Computed values

Li<sub>2</sub>TaNbO<sub>6</sub> (R3), +0.75% biaxial strain in the (10-10) plane / RPBE (remark: doubtful) / CBM effective mass: 2.99 m₀
Mo3ReS4Se4 (Pm), ε_biax = +1.2% in the (001) plane / r²SCAN+D3(BJ) / unit cell dimension a: 5.666 angstrom / lattice parameter b: 3.262 angstrom / lattice parameter c: 12.62 angstrom / crystal density: 6.537 g/cm^3 / average distance from each atom to its closest neighbor: 2.435 angstrom / smallest first-neighbour distance of molybdenum: 2.394 angstrom
Ba2ZrTiO6 (Amm2) / WC / CBM effective mass: 0.67 m₀
GaB2N3 (P-6m2) / r²SCAN+rVV10 / calculated VBM–CBM gap: 0.00 eV
ordered Ga<sub>0.875</sub>Al<sub>0.125</sub>P (P-4m2), on the lattice of Ga7AlAs8 / PET-OMat-S (machine-learned potential) / lowest q = 0 optical phonon frequency ν<sub>opt</sub> (minus sign if imaginary): 50.11 cm-1
ScLa<sub>2</sub>AlO<sub>6</sub> (R3) / SevenNet-l3i5 (machine-learned potential) / c<sub>44</sub>: 32.75 GPa / ν<sub>H</sub>: 0.314 / longitudinal sound velocity v<sub>l</sub> (polycrystalline): 5.676 km/s / transverse acoustic velocity v<sub>T</sub> in polycrystalline form: 2.955 km/s / Debye temperature from elastic constants: 412.3 K
β-quartz SiO<sub>2</sub> / GLLB-SC / CBM effective mass: 0.57 m₀; vs lab value: SiO2 (amorphous): electron mass = 0.5 m_e (film, tunnelling effective mass, thermally grown thin oxide, Fowler-Nordheim tunnelling)
Ba3HfTi2O9 (Pmm2), +0.8% biaxial strain in the (001) plane / PBE / mean atomic volume: 13.9 A^3/atom
In<sub>2</sub>S<sub>3</sub> (R-3m), -0.75% biaxial strain in the (0001) plane / PET-OMat-S+D3(BJ) (machine-learned potential) (remark: without LO-TO splitting) / top zone-centre optical mode: 298 cm-1; vs lab value: unstrained In2S3 (beta, I41/amd): highest zone-centre phonon = 368 cm⁻¹ (300 K, Raman)
Se (P3<sub>1</sub>21), +2% uniaxial strain along [11-20] / LDA / mean atomic volume: 23.1 A^3/atom; vs lab value: unstrained Se (P3121): volume = 26.10 Å³/atom (diffraction)
hcp Y / r2SCAN (remark: without LO-TO splitting) / top zone-centre optical mode: 159 cm-1
InGaSSe (R3m), +1.6% biaxial strain in the (0001) plane / PBE+D3(BJ) / unit cell dimension a: 3.881 angstrom / lattice parameter c: 23.73 angstrom / crystal density: 4.757 g/cm^3 / average distance from each atom to its closest neighbor: 2.523 angstrom / smallest first-neighbour distance of sulfur: 2.537 angstrom / longest S–neighbour distance in the first coordination sphere: 2.537 angstrom
Ga<sub>2</sub>AlNSb<sub>2</sub> (I-4m2) / PET-MAD-S 1.6 (machine-learned potential) / mean atomic volume: 22.1 A^3/atom
InGaPSb (Pmm2), -2.4% biaxial strain in the (001) plane, other dimensions held / PET-OMAD-S+D3(BJ) (machine-learned potential) (remark: without LO-TO splitting) / top zone-centre optical mode: 340 cm-1
ordered GaP<sub>0.875</sub>As<sub>0.125</sub> (Cm) / HSE06 / calculated VBM–CBM gap: 2.19 eV
HfTi<sub>3</sub>Si<sub>3</sub>Ge (Pm) / PBE / density of states N(E) averaged over approximately E<sub>F</sub> ± 0.2 eV: 0.307 states/eV per atom
Ca<sub>2</sub>SbF (P4/mmm) / PBEsol / compression modulus: 49 GPa
LuSi<sub>2</sub>TaO<sub>8</sub> (I-4m2), on the lattice of LaSi2TaO8 / PBEsol / lowest q = 0 optical phonon frequency ν<sub>opt</sub> (minus sign if imaginary): 138.3 cm-1
WC-type TaAs, +3% biaxial strain in the (0001) plane / optB88-vdW / mean atomic volume: 18.5 A^3/atom
VSSe, two-dimensional crystal / PBEsol (remark: doubtful) / density of states N(E) averaged over approximately E<sub>F</sub> ± 0.2 eV: 0.878 states/eV per atom
orthorhombic CoSb<sub>2</sub> / LDA / mean atomic volume: 19.2 A^3/atom
Ge11Si (Cm) / Tersoff (force field) / compression modulus: 77 GPa
La<sub>3</sub>AlO<sub>6</sub> (Pm) / vdW-DF / hole effective mass (harmonic mean over directions): 5.518 m₀
TiSnSe<sub>4</sub> (P3m1), +1.5% uniaxial strain along [0001] / LDA / mean atomic volume: 22.8 A^3/atom